Simulation summary

D03 Fe3Ge, +3% biaxial strain in the (110) plane by HSE -> calculated band gap Eg 0.00 eV
LaYS2 in P4/mmm, #123 by GGA-PBEsol -> DOS within ~0.2 eV of EF 0.530 states/eV per atom, average band velocity magnitude at EF 6.911 10⁵ m/s, Voigt–Reuss–Hill shear modulus 42.27 GPa, VRH-averaged elastic modulus E 110.5 GPa, C11 149.0 GPa, C12 110.7 GPa
magnesium metaniobate (MgNb2O6) in C2/m, #12 by GGA-PBEsol (remark: doubtful) -> harmonic average of the effective mass of holes over crystal directions 2.563 m₀
HfAlSe in P4/nmm, #129 by vdW-DF3-opt2 -> formation energy -0.80 eV atom⁻¹
Pd in Fm-3m, +0.75% biaxial strain in the (111) plane by r²SCAN -> calculated band gap Eg 0.00 eV [measured: unstrained Pd (Fm-3m): band gap 0 eV (a metal, no gap)]
GaB2P3 in P3m1, #156, +0.8% biaxial strain in the (0001) plane by HSE -> calculated lowest direct band-gap energy E_dir 2.007 eV, strain energy per atom 1.646 meV/atom, average of the two in-plane principal stresses (tension taken as positive) 2.404 GPa
molybdenum triboride (MoB3) in R-3m, #166 by HSE -> wavenumber of the lowest-lying optical phonon at the Brillouin zone centre (negative if imaginary) 263.8 cm^-1
Ba4O3 in P-43m, #215, +3.6% biaxial strain in the (111) plane, other dimensions held by GGA-PBEsol (remark: without LO-TO splitting) -> ω_max(Γ) 308 cm^-1
Zr3NbGa2C2 in P3m1, on the lattice of Zr3NbAl2C2 by WC -> DOS within ~0.2 eV of EF 0.366 states/eV per atom
RbAlPH in P6_3mc, #186 by HSE -> calculated lowest direct band-gap energy E_dir 3.479 eV
LaZrZn6 in P-6m2, #187 by MACE-MPA-0 (machine-learned potential) (remark: without LO-TO splitting) -> ω_max(Γ) 175 cm^-1
CaZnGe in P6_3mc, #186, at 0.5 GPa by HSE (remark: doubtful: it relaxed to a cell whose proportions differ from the given one's by over 8%) -> cell volume per atom 21.8 Å3/atom
Cs3BrI2 in P-3m1, #164 by GGA-PBEsol -> formation energy -1.76 eV atom⁻¹
mohite (dicopper tin trisulfide) by MACE-MPA-0+D3(BJ) (machine-learned potential) -> cell volume per atom 19.5 Å3/atom [measured: volume 20.11 Å³/atom (diffraction)]
manganese fluorotitanate (MnTiF6) in Fm-3m, #225 by HSE (remark: doubtful: two programs disagree under PBEsol) -> wavenumber of the lowest-lying optical phonon at the Brillouin zone centre (negative if imaginary) 14.62 cm^-1
α-TiPt, -2% biaxial strain in the (001) plane by r²SCAN (remark: without LO-TO splitting) -> ω_max(Γ) 280 cm^-1
Ba2CaSnSe3S in Pm by optB88-vdW -> formation energy -1.76 eV atom⁻¹
W3Fe in Fm-3m, #225 by GGA-PBEsol (remark: not the ground state) -> wavenumber of the lowest-lying optical phonon at the Brillouin zone centre (negative if imaginary) 155.0 cm^-1
LaIrBiO6 in P312, #149 by r²SCAN+rVV10 -> cell volume per atom 14.6 Å3/atom
BaPt4Zn in F-43m by GGA-PBEsol -> cell volume per atom 18.6 Å3/atom
Hf2ZrS6 in Cm, #8 by GGA-PBEsol (remark: doubtful) -> static dielectric constant κ 36.8
PbCrF6 in R-3, #148 by LDA+U+SOC -> magnetic moment per atom 0.25 μ_B/atom
LaHfNi in P4/nmm, #129 by GGA-PBEsol -> K0 84 GPa
Ag2CuSnS4 in I-4, #82 by SevenNet-l3i5 (machine-learned potential) -> C44 17.19 GPa, Poisson's ratio (Voigt–Reuss–Hill average) 0.403, aggregate compressional wave velocity VP 3.894 km/s, vt (polycrystal) 1.568 km/s, elastic-constant Debye temperature TD 185.8 K
beryllium monosulfide (BeS) in P4_2/mnm, #136, +1.5% biaxial strain in the (001) plane by HSE06+BSE -> n(589 nm) with excitonic effects 2.409
CsTaOBrCl3 in P1, #1 by HSE -> calculated band gap Eg 3.79 eV
Li2Ba2ZrSe3S2 in C2/m, #12 by GGA-PBEsol -> vt (polycrystal) 2.255 km/s, elastic-constant Debye temperature TD 257.7 K
TiRhAu in C2/c, #15, on the lattice of TiRhCu by GGA-PBEsol -> wavenumber of the lowest-lying optical phonon at the Brillouin zone centre (negative if imaginary) 91.69 cm^-1
CoPt2NiSi2 in R3m, #160, +1.5% biaxial strain in the (0001) plane by GGA-PBEsol -> wavenumber of the lowest-lying optical phonon at the Brillouin zone centre (negative if imaginary) 106.1 cm^-1
Ti2S in P6_3/mmc, #194, on the lattice of Hf2S by HSE -> DOS within ~0.2 eV of EF 0.460 states/eV per atom
YZn3Ni2 in Cmmm, #65 by PBEsol+DMFT -> maximum long-time d-shell magnetic moment in the paramagnetic phase 0.055 μ_B, max. instantaneous d moment 0.952 μ_B, quasiparticle mass renormalisation 1.164
Ca3Cu2Zn2P4 in P-3m1, #164, -4.5% uniaxial strain along [0001], other dimensions held by r²SCAN+rVV10 -> strain energy per atom 14.99 meV/atom, σ (uniaxial, tension positive) -5.955 GPa